DFT results

GeSnS<sub>3</sub>Se (P3m1, no. 156); HSE06; computed smallest direct gap 1.350 eV
HfZr<sub>2</sub>SiO<sub>8</sub> (I-4, no. 82), at 20 GPa; HSE06@PBE; computed smallest direct gap 6.492 eV
TlCu<sub>2</sub>Br<sub>3</sub> (Cmcm, no. 63), on the lattice of CsCu2Br3; HSEsol; computed smallest direct gap 2.981 eV
rutile GeO2 (P42/mnm); GW (G0W0@PBE); computed smallest direct gap 3.053 eV; vs observed: band gap 4.68 eV (rutile)
WMoS<sub>4</sub>, nanosheet, +1.5% uniaxial strain in its plane, at right angles to a shortest lattice vector; HSE06@PBE; computed smallest direct gap 2.305 eV
CaMgGe (F-43m, no. 216); GW (G0W0@PBE); computed smallest direct gap 1.628 eV
cubic SrF2 (Fm-3m), -1% biaxial strain in the (110) plane; GW (G0W0@PBE); computed smallest direct gap 10.34 eV
cubic perovskite strontium titanate; GW (G0W0@PBEsol); computed smallest direct gap 3.704 eV; vs observed: smallest direct gap 3.77 eV (cubic perovskite, single crystal, 300 K, spectroscopic ellipsometry)
K4ZnSb2 (C2221); PBE; computed smallest direct gap 0.990 eV
La<sub>2</sub>ScAlO<sub>6</sub> (R-3, no. 148); PBEsol; computed smallest direct gap 4.490 eV
Cu<sub>3</sub>BiS<sub>3</sub> (P2<sub>1</sub>2<sub>1</sub>2<sub>1</sub>, no. 19), -2.4% biaxial strain in the (100) plane; PBE; computed smallest direct gap 0.452 eV; vs observed: Cu3BiS3 (P212121): smallest direct gap 1.18 eV (film, 80 K, optical absorption onset)
SnO (Pmn21), +2.4% biaxial strain in the (010) plane, other dimensions held; LDA; computed smallest direct gap 2.100 eV; vs observed: unstrained SnO (P4/nmm): smallest direct gap 2.27 eV
6H-SiC (P63mc), +2% biaxial strain in the (0001) plane; HSE06@PBE; computed smallest direct gap 4.143 eV; vs observed: unstrained SiC (3C, F-43m): smallest direct gap 6.0 eV (298 K)
LaAgOSe (P3m1, no. 156), on the lattice of LaAgOTe; HSE06; computed smallest direct gap 0.559 eV
ZnSiN<sub>2</sub> (zinc silicon nitride) (P3m1, no. 156); GW (G0W0@PBE); computed smallest direct gap 1.741 eV
AgCuS (silver copper sulfide) (Cmcm, no. 63), -2.4% uniaxial strain along [100]; r2SCAN; computed smallest direct gap 0.174 eV; vs observed: unstrained AgCuS (room-temperature orthorhombic (beta), Cmc21): band gap 0.9 eV (optical diffuse reflectance)
Hf3ZrSe8 (I-42m); PBEsol; computed smallest direct gap 0.697 eV
GeHf<sub>2</sub>N<sub>4</sub> (Pm, no. 6); PBE; computed smallest direct gap 1.387 eV
PbTiO<sub>2</sub>S (P4mm, no. 99); MS2; computed smallest direct gap 1.563 eV
K<sub>3</sub>NaS<sub>2</sub>O<sub>8</sub> (P-3m1, no. 164); rSCAN; computed smallest direct gap 6.367 eV
α-lead fluoride, +1% biaxial strain in the (010) plane, other dimensions held; HSE06@PBE; computed smallest direct gap 5.799 eV; vs observed: unstrained PbF2 (CaF2 type, Fm-3m): band gap 5.0 eV (approximate)
TlGaTe<sub>2</sub> (thallium gallium telluride), nanosheet, -1.5% uniaxial strain in its plane, at right angles to a shortest lattice vector; HSE06@PBE; computed smallest direct gap 1.266 eV
InGa<sub>5</sub>Al<sub>2</sub>N<sub>8</sub> (P-42m, no. 111); r2SCAN; computed smallest direct gap 2.274 eV
Mo2WO9 (P-3m1); revPBE (remark: doubtful: the gap is so narrow that the bands may be crossed or inverted); computed smallest direct gap 0.260 eV
Li<sub>2</sub>TaNbO<sub>6</sub> (R3, no. 146); HSEsol; computed smallest direct gap 4.993 eV
rhombohedral perovskite BiAlO<sub>3</sub>; PBE; computed smallest direct gap 3.060 eV
ZnCl2, sheet, +1% biaxial strain in its plane; HSE06@PBE; computed smallest direct gap 5.907 eV
MoSeS (P-3m1), +2.4% biaxial strain in the (0001) plane; HSE06; computed smallest direct gap 1.897 eV
MgZn<sub>2</sub>O<sub>3</sub> (P-3m1, no. 164), at 12 GPa; r2SCAN; computed smallest direct gap 2.747 eV; vs observed: MgZn2O3 (alloy, P63mc): band gap 3.99 eV (film, optical transmission)
KNbO<sub>3</sub> (potassium niobate) (Pm-3m, no. 221); B3PW91; computed smallest direct gap 3.753 eV
CuTaS<sub>3</sub> (Pnma, no. 62); LDA; computed smallest direct gap 0.451 eV; vs observed: band gap 1.24 eV (photoluminescence)
MgSnO3 (Pm-3m); HSE06@PBE; computed smallest direct gap 3.511 eV